{"formula": "rhombohedral Pb2SbI", "sg": "R-3m", "case": "H interstitial defect (H_i)", "xc": "r2SCAN+rVV10, against HSE06's band edges", "H⁺ interstitial formation energy at the valence band edge [eV]": 1.93}
{"formula": "monoclinic AgSbSO2F6", "sg": "P21/c", "xc": "G0W0 from r2SCAN, before the exciton", "one-shot GW bandgap before subtracting the exciton binding energy [eV]": 6.17}
{"formula": "triclinic Mn3TeO8", "sg": "P1", "xc": "r2SCAN+U", "density ρ [g/cm3]": 5.63, "decomposition energy (negative if stable) [meV/atom]": 29}
{"formula": "orthorhombic BeCr2O4", "sg": "Pnma", "xc": "r2SCAN+U", "bulk elastic modulus [GPa]": 222}
{"formula": "hexagonal ScAuAl", "sg": "P-62c", "xc": "r2SCAN", "average energy of a set of vacancies [eV]": 1.69}
{"formula": "tetragonal ordered Mg0.5Cd0.25Zn0.25O", "sg": "I-42m", "xc": "r2SCAN+rVV10", "density ρ [g/cm3]": 4.75, "decomposition energy (negative if stable) [meV/atom]": 118, "atomisation energy per atom [eV atom⁻¹]": 4.39}
{"formula": "Ag5GeO4", "sg": "P21/c", "case": "(010) surface", "xc": "r2SCAN", "surface energy γ [J m-2]": 0.6}
{"formula": "orthorhombic Sc2AlSi", "sg": "Amm2", "xc": "r2SCAN", "density ρ [g/cm3]": 3.07, "decomposition energy (negative if stable) [meV/atom]": 55, "atomisation energy per atom [eV atom⁻¹]": 4.74, "electronic DOS g(EF) [per eV per atom]": 0.58}
{"formula": "Rb2Pd3PtO6", "sg": "R-3m", "case": "neutral O vacancy, O-rich", "xc": "r2SCAN", "E_form [eV]": 2.5}
{"formula": "trigonal CrTiBr6", "sg": "P-31c", "xc": "r2SCAN+U+rVV10", "sliding barrier ΔE_slide [meV Å⁻²]": 1.40, "sliding barrier ΔE_slide (larger value if there are two inequivalent gaps) [meV Å⁻²]": 1.40}
{"formula": "Li3AlH6", "sg": "R-3", "xc": "r2SCAN", "density ρ [g/cm3]": 1.03, "decomposition energy (negative if stable) [meV/atom]": -16, "atomisation energy per atom [eV atom⁻¹]": 2.57, "expt.": "density = 1.02 g/cm³"}
{"formula": "tetragonal Sr2TaNb4O9", "sg": "P4/mmm", "xc": "r2SCAN", "V/N [Å³/atom]": 13}
{"formula": "B2 FeSi", "xc": "r2SCAN", "modulus of elasticity in shear [GPa]": 138, "modulus of elasticity in tension [GPa]": 355, "expt.": "FeSi (P213): shear modulus = 116.5 GPa (ultrasonic interferometry with synchrotron X-rays), Young's modulus = 312 GPa (polycrystal, 273 K, flexural resonance)"}
{"formula": "triclinic ordered In0.0625Ga1.9375O3", "sg": "P1", "xc": "r2SCANh", "calculated E_gap [eV]": 4.1}
{"formula": "CaTi3O7", "sg": "Pnma", "xc": "HSE06", "calculated direct band gap [eV]": 4.64}
{"formula": "rhombohedral Ag8RhV7F48", "sg": "R-3", "xc": "r2SCAN", "ΔHf [eV atom⁻¹]": -2.4}
{"formula": "Rb4In2S5", "sg": "P-1", "xc": "HSE06", "calculated direct band gap [eV]": 3.15}
{"formula": "orthorhombic NaScSnO4", "sg": "Pmc21", "xc": "r2SCAN+rVV10", "density ρ [g/cm3]": 5.05, "decomposition energy (negative if stable) [meV/atom]": 6, "atomisation energy per atom [eV atom⁻¹]": 5.53}
{"formula": "HgZn3Te4", "sg": "Pmn21", "case": "(100) surface", "xc": "r2SCAN+rVV10", "surface energy γ [J m-2]": 0.3}
{"formula": "Li2Ga2TeSe3", "sg": "C2", "case": "(110) surface", "xc": "r2SCAN", "surface energy γ [J m-2]": 0.4}
{"formula": "NdRh3B2", "sg": "P6/mmm", "xc": "r2SCAN+rVV10", "density ρ [g/cm3]": 9.86, "decomposition energy (negative if stable) [meV/atom]": 4, "electronic DOS g(EF) [per eV per atom]": 0.48}
{"formula": "orthorhombic Ba3Ag4Sn4(1 1 4)", "sg": "Immm", "case": "slab: large", "xc": "r2SCAN", "sulfur adsorption energy calculated with the r²SCAN functional [eV]": -1.59}
{"formula": "cubic ZnPo(1 1 0)", "sg": "F-43m", "xc": "r2SCAN", "ΔE_ads of undissociated CH4 at the r²SCAN level [eV]": -0.08}
{"formula": "GaAl31N32", "sg": "P-43m", "xc": "HSE06", "calculated band gap in the presence of spin-orbit coupling [eV]": 4.54}